Compound & Symmetry & System & Theory & Calculated smallest direct gap [eV] & measured \\
\hline
AlTaO4 & No. 36 & biaxial ε∥ = +2.25%, (001) plane & PBE & 2.716 & - \\
Sc5AlN6 & No. 146 & keeping the Ga5AlN6 lattice & HSEsol & 4.580 & - \\
HfZrS2Se2 & - & two-dimensional (2D) nanosheet & HSE06@PBE & 1.594 & - \\
Ga4Al2SbPAs4 & No. 5 & +2% equibiaxial strain in (001), other strain components zero & LDA & 0.264 & - \\
ordered Mg0.5Zn0.5Te & No. 160 & - & HSE06+D3(BJ)-ATM+SOC & 2.048 & - \\
brookite TiO2 & - & uniaxially strained by -3% along [001] & HSE06 & 3.751 & unstrained TiO2 (brookite, Pbca): band gap 3.2 eV (approximate) \\
GaBNP & P-6m2 & +2.4% biaxial strain in the (0001) plane & r2SCAN+D3(BJ) & 0.673 & - \\
Al3P2As & No. 156 & - & PBE0@PBE & 3.238 & - \\
Mg4Zn3O7 & No. 8 & uniaxially strained by -1.5% along [001] & PBEsol & 2.586 & - \\
Sn3S2Se4 & No. 164 & ordering with P-3m1 symmetry, 33% of pairs unlike & HSE06 & 1.626 & - \\
R-Nb2O5 & No. 12 & - & PW91 & 2.677 & Nb2O5 (orthorhombic, Pbam): band gap 3.5 eV \\
HfSiO4 & C2 & on the lattice of GeSiO4 & LDA & 4.603 & - \\
ordered In0.5Ga0.5S & No. 164 & - & HSE06@PBE & 1.690 & - \\
Ga2Al2SbAs3 & Fmm2 & at 1 GPa & HSE06@PBE & 1.439 & - \\
LuCuF2Cl2 & No. 99 & - & vdW-DF-cx & 2.114 & - \\
wurtzite AlP & P63mc & +3% uniaxial strain along [1-100], other dimensions held & HSE06@PBE & 2.804 & unstrained AlP (F-43m): smallest direct gap 3.62 eV \\
SnGe3Si2N8 & Pm & -0.8% biaxial strain in the (001) plane & HSE06@PBE & 3.621 & - \\
wurtzite BeO & - & [0001], [11-20] shear strain component = +3.38% & HSE06 & 9.427 & unstrained BeO (P63mc): band gap 10.5 eV \\
PbGe3Te4 & No. 8 & - & HSE06@PBE & 0.928 & - \\
Ga2AlN3 & No. 146 & biaxial ε∥ = +1.2%, (0001) plane & HSE06@PBE & 3.515 & Ga2AlN3 (alloy, P63mc): band gap 4.09 eV (film, photoluminescence peak) \\
Sr3WO6 & R-3 & on the lattice of Ca3WO6 & r2SCAN & 3.907 & - \\
Al6Se5S & - & two-dimensional (2D) nanosheet, +1% equibiaxial in-plane strain & HSEsol & 2.717 & - \\
w-BN & - & - & GW (G0W0 from PBE) & 10.25 & BN (hexagonal (h-BN), P63/mmc): smallest direct gap 6.4 eV (film, 300 K, photocurrent spectroscopy) \\
YAgSTe & Pmm2 & +2% biaxial strain in the (001) plane, other dimensions held & WC & 0.642 & - \\
WMo2Si6 & C222 & +1.5% biaxial strain in the (010) plane, other dimensions held & HSEsol & 1.074 & - \\
CaI2 & - & two-dimensional (2D) nanosheet & PBEsol & 4.381 & - \\
Zn4SiGe3N8 & No. 1 & uniaxially strained by +2.4% along [010] & PBE0@PBE & 4.059 & - \\
KNbO3 & P4mm & +2% uniaxial strain along [100], other dimensions held & PBE & 2.244 & - \\
ScInAl2N4 & No. 10 & biaxial ε∥ = +2%, (001) plane & GW (G0W0 from PBE) & 2.518 & - \\
Cd2SSe & P4/mmm & +1.6% uniaxial strain along [001], other dimensions held & HSEsol & 1.401 & - \\
Al3PAsSb & No. 8 & biaxial ε∥ = +1.5%, (001) plane & PBEsol & 0.842 & - \\
Ba2HfPbO6 & No. 123 & - & PBEsol & 0.843 & - \\